Calculated properties

## Co6Rh (C2/m)
MACE-MPA-0 (machine-learned potential) results
average volume per atom: 11.6 Å³/atom

## hexagonal K6AsBi (#187), +0.5% (10-10) biaxial strain
GGA-PBEsol results
average volume per atom: 40.7 Å³/atom

## hexagonal Hf6CoSe2 (#189), uniaxial strain ε = +2.4% along [1-100]
rVV10 results
average volume per atom: 19.4 Å³/atom

## rutile-type PdF2 (P42/mnm)
DFT-LDA results
remark: doubtful: a missing or small moment may come from starting with too little spin, or none
average volume per atom: 12.7 Å³/atom
experiment: volume = 13.64 Å³/atom (diffraction)

## Au2InBi3 (P4/mmm)
optB88-vdW results
average volume per atom: 27.3 Å³/atom

## monoclinic NbSn2Se6 (#12), pressure: 2 GPa
rev-vdW-DF2 results
average volume per atom: 24.0 Å³/atom

## Ga3Sc4BN8 (P3m1)
r2SCAN meta-GGA results
average volume per atom: 12.4 Å³/atom

## tetragonal LaTaO4 (#141)
HSE06 hybrid DFT results
average volume per atom: 16.5 Å³/atom
experiment: LaTaO4 (Cmc21): volume = 13.63 Å³/atom (diffraction)

## Zr2WRu3Si3 (Amm2), +1.5% biaxial strain in the (001) plane
MACE-MPA-0 (machine-learned potential) results
average volume per atom: 15.5 Å³/atom

## orthorhombic C7BrF4N (#33)
r2SCAN+D3(BJ) results
average volume per atom: 13.9 Å³/atom
experiment: volume = 14.34 Å³/atom (180 K, diffraction)

## full-Heusler MnCo2Al, -0.75% (001) biaxial strain
GGA-PBEsol results
average volume per atom: 11.1 Å³/atom

## tetragonal Mn5Fe2Co7 (#123)
GGA-PBEsol results
average volume per atom: 11.1 Å³/atom

## trigonal Zr6Ge2N (#162), +1% (11-20) biaxial strain
PET-MAD-S 1.6 (machine-learned potential) results
average volume per atom: 20.9 Å³/atom

## tetragonal Pd5Cu (#123)
SevenNet-l3i5 (machine-learned potential) results
average volume per atom: 14.8 Å³/atom

## A15 V3Pt, pressure: 3 GPa
SevenNet-l3i5 (machine-learned potential) results
average volume per atom: 13.8 Å³/atom
experiment: V3Pt (Pm-3n) at ambient pressure: volume = 13.95 Å³/atom (diffraction)

## trigonal HgZn3S3Se (#156)
DFT-LDA results
average volume per atom: 20.6 Å³/atom

## B4NP2As (P3m1), at 5 GPa
SG4 results
average volume per atom: 10.3 Å³/atom

## monoclinic C6H14N2 (#14)
HSE06+D3 results
average volume per atom: 7.6 Å³/atom
experiment: volume = 8.56 Å³/atom (170 K, diffraction)

## hexagonal HfMo6P4 (#187), pressure: 3 GPa
HSEsol results
average volume per atom: 14.1 Å³/atom

## monoclinic Hf4N3 (#12)
SG4 results
average volume per atom: 12.9 Å³/atom

## orthorhombic H4Hg2N2BrCl (#25)
rev-vdW-DF2 results
average volume per atom: 16.0 Å³/atom

## orthorhombic Mg2Cd3InCu2 (#21)
SevenNet-l3i5 (machine-learned potential) results
remark: doubtful: it relaxed to a cell whose proportions differ from the given one's by over 8%
average volume per atom: 18.6 Å³/atom

## hexagonal Pt2Al3 (#194)
PET-OMat-S (machine-learned potential) results
average volume per atom: 17.4 Å³/atom

## rhombohedral H6MnO3F3 (#160)
PET-OMat-S (machine-learned potential) results
average volume per atom: 10.6 Å³/atom
experiment: H6MnO3F3 (P21/c): volume = 9.82 Å³/atom (293 K, diffraction)

## Ge6SSe4Te (P3m1)
r2SCAN meta-GGA results
average volume per atom: 23.9 Å³/atom

## monoclinic PdNi7Si8 (#8)
GGA-PBEsol results
average volume per atom: 12.2 Å³/atom

## orthorhombic URuB4 (#65), uniaxial strain ε = +2% along [001]
GGA-PBEsol results
average volume per atom: 9.9 Å³/atom

## rhombohedral Co4Ga3Sn (#166)
HSE06 hybrid DFT results
remark: doubtful
average volume per atom: 12.8 Å³/atom

## Y4CNS2 (P2/m), +0.8% biaxial strain in the (001) plane
HSE06 hybrid DFT results
average volume per atom: 18.3 Å³/atom

## AgCdHgBSe4 (I-4), +1% uniaxial strain along [100]
GGA-PBEsol results
average volume per atom: 23.4 Å³/atom

## monoclinic Rh2Au4In7Sn (#6)
HSE06 hybrid DFT results
average volume per atom: 22.2 Å³/atom

## trigonal GeSn3S6Te2 (#156)
r2SCAN+D3(BJ) results
average volume per atom: 24.3 Å³/atom